First-principles data

We ran PW91 on TiVCN [P4/mmm] and found that its calculated band gap is 0.00 eV.
When the scandium vanadium silicide ScVSi₂ [Pmn2₁] is calculated with r2SCAN, the calculated band gap is 0.00 eV.
We ran PBE on In₂SbAs [P3m1] (3 + 3 superlattice) and found that its calculated band gap is 0.00 eV. Measurements on InAs0.50Sb0.50 (alloy, zinc blende, F-43m) find a band gap of 0.11 eV (film, 5 K, magneto-infrared transmission).
We ran GFN1-xTB (tight binding) on WSSe [Cm] and found that its calculated band gap is 1.46 eV. Experiment gives WSSe (P3m1) an optical gap of 1.84 eV (film, 1 layer, photoluminescence band centre).